Calculated properties

Experiment gives unstrained B4Fe (Pnnm) a band gap of 0 eV (a metal, no gap). When orthorhombic B4Fe (Pnnm, No. 58) (+3% (001) biaxial strain) is calculated with DFT-LDA, the computed band gap is 0.00 eV. When orthorhombic Cu2NbTa3W2 (Pmm2, No. 25) is calculated with HSE06 hybrid DFT, the volume is 16.0 Å³/atom. When LiIrSi2O6 (R3) is calculated with DFT (PBEsol) (remark: doubtful), the hole mass (harmonic mean over directions) is 3.837 m_e. When CdPb4Se3Te2 (Cm) is calculated with DFT (PBEsol), the volume is 29.0 Å³/atom. We ran DFT (PBEsol) on tetragonal Fe2GaNi12Sn (I4/mmm, No. 139) and found that its density is 9.326 g/cm³, its mean distance to the nearest neighbour is 2.465 Å, its lattice constant a is 5.035 Å, its lattice constant c is 14.11 Å and its mean distance from the Sn site to its 12 nearest neighbours is 2.564 Å. We ran r2SCAN meta-GGA on orthorhombic CLa3P (Cmcm, No. 63) and found that its volume is 24.8 Å³/atom. When orthorhombic ClGeH3 (Cmc2_1, No. 36) (same cell size and shape as SiH3Cl) is calculated with r²SCAN+rVV10, the mean electron mass is 0.58 m_e. When monoclinic Hg2S3TeZn2 (Cm, No. 8) is calculated with DFT (PBEsol), the energy of formation is -0.39 eV/atom. We ran B1WC on orthorhombic Ag2SbScSe4 (Ama2, No. 40) (same cell size and shape as Ag2SbGaSe4) and found that its computed band gap is 0.81 eV. We ran DFT (PBEsol) on orthorhombic Bi2O6Te (Aea2, No. 41) and found that its hole mass (harmonic mean over directions) is 2.739 m_e. When rhombohedral MgSeTeZn (R3m, No. 160) is calculated with AM05, the elastic Debye temperature is 212.8 K. When WSe2 (P63/mmc) is measured, the volume is 20.15 Å³/atom (diffraction). When WSe2 (P-6m2) is calculated with rev-vdW-DF2, the volume is 21.3 Å³/atom. We ran DFT (PBEsol) on tetragonal AlCd2LiSe4 (I-4, No. 82) and found that its bulk modulus is 45 GPa. When trigonal Cd2HgS3 (P3m1, No. 156) is calculated with r2SCAN meta-GGA, the shear modulus (Hill average) is 16.19 GPa, the Young's modulus (Hill average) is 44.56 GPa, the elastic constant C11 is 87.73 GPa, the elastic constant C12 is 49.15 GPa and the elastic constant C13 is 43.22 GPa. When tetragonal Al5Rh2Ta (I4/mmm, No. 139) is calculated with MS-PBEl, the density of states within about 0.2 eV of the Fermi level is 0.167 states/eV per atom. We ran HSE06 hybrid DFT on orthorhombic As4GeSnZn2 (Ama2, No. 40) (remark: doubtful: it includes the strain energy of another functional's geometry) and found that its energy of formation is -0.21 eV/atom. We ran OFR2 on Ti2TaS2Se4 (P3m1) and found that its density of states within about 0.2 eV of the Fermi level is 0.358 states/eV per atom. We ran SevenNet-0 (machine-learned potential) on rhombohedral Ni2RuSc4Zn (R-3m, No. 166) (remark: without LO-TO splitting) and found that its top optical phonon is 198 cm-1. When tetragonal C3Ge4Si (I-42m, No. 121) (+3% (100) biaxial strain) is calculated with rSCAN, the computed smallest direct gap is 0.449 eV. When rhombohedral BaO8Pb2Ta2 (R3m, No. 160) is calculated with r2SCAN meta-GGA, the volume is 17.1 Å³/atom. We ran rMS-RPBEl on rhombohedral Bi6GeTe10 (R-3m, No. 166) (-3.6% (0001) biaxial strain) and found that its computed band gap is 0.59 eV. We ran DFT (PBEsol) on tetragonal GaIn9Pb2 (P4/mmm, No. 123) ((010) biaxial strain, ε∥ = +1.5%, ε⊥ = 0) and found that its density of states within about 0.4 eV of the Fermi level is 0.482 states/eV per atom, its energy relative to the unstrained cell is 3.740 meV/atom and its mean in-plane stress, positive in tension is 1.497 GPa. When rhombohedral Mg2Pb3S3Se2 (R-3m, No. 166) is calculated with WC, the computed band gap is 0.44 eV. We ran PET-OMat-S (machine-learned potential) on Ga4AlB3Sb8 (Pmm2) (remark: without LO-TO splitting) and found that its top optical phonon is 503 cm-1. We ran r2SCAN meta-GGA on CaCdCu4O6 (Pmm2) (-0.5% biaxial strain in the (001) plane) and found that its density of states within about 0.4 eV of the Fermi level is 0.284 states/eV per atom, its energy relative to the unstrained cell is 0.398 meV/atom and its mean in-plane stress, positive in tension is -0.914 GPa. We ran CHGNet 0.3.0 (machine-learned potential) on triclinic GeP4Pd2Si5 (P1, No. 1) and found that its volume is 17.8 Å³/atom. We ran PBEsol+DMFT on orthorhombic Hf2O8TaTi (C222, No. 21) (remark: not the ground state) and found that its largest lasting moment of a d shell in the paramagnet is 0.938 μB and its largest instantaneous moment of a d shell is 1.325 μB. When monoclinic C4Te6 (P2_1/c, No. 14) (under 2 GPa pressure) is calculated with rVV10 (remark: without LO-TO splitting), the top optical phonon is 1388 cm-1. When NiAs-type ScTe (P63/mmc) is calculated with DFT (PBEsol) (remark: doubtful), the mean Fermi velocity is 3.149 10⁵ m/s. When BaSrCoVO6 (F-43m) is calculated with AM05, the volume is 11.2 Å³/atom. When AuRhS2 (P2/c) is calculated with r2SCAN meta-GGA (remark: without LO-TO splitting), the top optical phonon is 409 cm-1. When Rb4KNaAs2 (P-6m2) is calculated with r2SCAN meta-GGA, the density is 2.993 g/cm³, the mean distance to the nearest neighbour is 3.456 Å, the lattice constant a is 5.678 Å, the lattice constant c is 11.00 Å and the mean distance from the As site to its 11 nearest neighbours is 3.609 Å.